| crystal | space group | case | experiment | functional | remark | volume per atom [A^3/atom] |
|---|---|---|---|---|---|---|
| W2Mo2SSe7 | P3m1 | - | - | PBE+D3(BJ) | - | 19.5 |
| Sn2ZrHfO6 | Pmm2 | - | - | DFT-PBEsol | - | 14.1 |
| La2Ag4PbGa | R-3m | - | - | DFT (LDA) | - | 21.5 |
| FePtPdNi | Pmmm | +1% uniaxial strain along [001] | - | PET-OMat-S (machine-learned potential) | - | 13.6 |
| GeSi5 | Imm2 | at 4 GPa | - | DFT (LDA) | - | 19.1 |
| GaAl2N3 | Immm | +1.6% strain applied along the [100] axis | - | CHGNet 0.3.0+D3(BJ) (machine-learned potential) | - | 8.7 |
| Na3Li2CrO4 | Pmn21 | - | - | PBE+U | - | 12.2 |
| InAlP2 | P-4m2 | - | - | DFT-PBEsol | - | 22.7 |
| rutile VO2 | - | (110)-plane biaxial strain: +2.4% | unstrained VO2 (P42/mnm): volume 9.77 Å³/atom (diffraction) | PET-OMat-S (machine-learned potential) | doubtful: it relaxed to a cell whose proportions differ from the given one's by over 8% | 10.7 |
| Hg2BeS2Se | I-4m2 | - | - | PBE+D3(BJ) | - | 22.3 |
| TaWMo2Se8 | Pmm2 | - | - | PBE+D3(BJ) | - | 20.1 |
| Rh2O3(II)-type In2O3 | - | (001)-plane biaxial strain: +1.5% | unstrained In2O3 (R-3c): volume 12.61 Å³/atom (diffraction) | DFT-PBE | - | 13.1 |